Crystal	Symmetry	System	Theory	Remark	Result	observed
ordered Si0.125Ge0.875	P3m1, no. 156	-	GGA-PBEsol	without LO-TO splitting	ω_max(Γ) 389 cm-1	-
CaZrCd4Sb4	P2/m	-	r²SCAN	-	calculated band-gap energy 0.00 eV	-
SnZrBa2O6	P4/mmm, no. 123	+1% uniaxial deformation along [110]	rigid-ion Morse (force field)	-	mean atomic volume 14.5 Å³/atom	-
GeCO4	P21	-	PBE+D3	-	mean atomic volume 10.6 Å³/atom	-
MoNbS3Se	P3m1, no. 156	-	LDA	-	electronic density of states near the Fermi level (within about 0.2 eV) 0.452 states/eV per atom	-
Cu7MgO8	Pm, no. 6	-	MACE-MPA-0 (machine-learned potential)	-	arithmetic mean of the Voigt and Reuss shear moduli 16.35 GPa; Young's modulus (Voigt–Reuss–Hill average) 46.87 GPa; Poisson's ratio (Voigt–Reuss–Hill average) 0.433; speed of sound (longitudinal, polycrystalline) 5.108 km/s; transverse wave speed cT in a polycrystalline solid 1.755 km/s; Debye temperature derived from elastic moduli 261.9 K	-
Al3B5As8	Cm, no. 8	under biaxial strain of +2% in the (010) plane	PET-MAD-S 1.6 (machine-learned potential)	-	strain energy Es 8.852 meV per atom; mean in-plane normal stress in the tension-positive convention 3.863 GPa	-
FeGaO3	R-3, no. 148	-3% uniaxial deformation along [1-100]	GGA-PBEsol	-	magnetization M 0.00 μB per atom	unstrained FeGaO3 (orthorhombic Pc2_1n, Pna21): saturation moment per atom = 0.09 μB (ceramic, 5 K, vibrating sample magnetometry)
Ga4TeSe2S	P3m1	-3.6% biaxial strain in the (0001) plane	r²SCAN+D4	-	strain energy Es 26.69 meV per atom; mean in-plane normal stress in the tension-positive convention -4.997 GPa	-
A-type Lu2O3	P-3m1, no. 164	+1.5% (0001) biaxial strain, out-of-plane dimension fixed	GGA-PBEsol	without LO-TO splitting	ω_max(Γ) 505 cm-1	unstrained Lu2O3 (Ia-3): highest zone-centre phonon = 612 cm⁻¹ (Raman)
Al2NAs	Cm, no. 8	-	PET-MAD-S 1.6 (machine-learned potential)	-	mean atomic volume 15.8 Å³/atom	-
GeSnSbCl	Amm2, no. 38	-	PET-OMAD-S (machine-learned potential)	-	arithmetic mean of the Voigt and Reuss shear moduli 20.54 GPa; Young's modulus (Voigt–Reuss–Hill average) 54.66 GPa; Poisson's ratio (Voigt–Reuss–Hill average) 0.331; speed of sound (longitudinal, polycrystalline) 3.680 km/s; transverse wave speed cT in a polycrystalline solid 1.851 km/s; Debye temperature derived from elastic moduli 213.8 K	-